1. PdCrO2 in R-3m: rVV10 isotropic shear modulus 63.0 GPa, isotropic Young's modulus 168 GPa, isotropic Poisson's ratio 0.334, elastic constant C11 221 GPa, elastic constant C12 97.0 GPa, elastic constant C13 132 GPa
2. beta-NaBH₄ in #137: vdW-DF3-opt2 isotropic shear modulus 12.1 GPa, isotropic Young's modulus 30.9 GPa, isotropic Poisson's ratio 0.271
3. BaV₂O₆·H₂O in #19: DFT (PBE) isotropic shear modulus 14.5 GPa, isotropic Young's modulus 35.9 GPa, isotropic Poisson's ratio 0.236, elastic constant C11 51.3 GPa, elastic constant C12 19.5 GPa, elastic constant C13 13.9 GPa
4. α-Ti in #194: revTPSS isotropic shear modulus 52.3 GPa, isotropic Young's modulus 137 GPa, isotropic Poisson's ratio 0.311, elastic constant C11 193 GPa, elastic constant C12 88.0 GPa, elastic constant C13 80.2 GPa [measured: shear modulus 45.6 GPa (α (hcp), 293 K), Young's modulus 116 GPa (hcp, 293 K), Poisson's ratio 0.34 (hcp), C11 162.4 GPa (single crystal), C12 92 GPa (α, hexagonal close-packed, single crystal, 298 K, adiabatic), C13 69 GPa (hcp alpha, single crystal, ultrasonic)]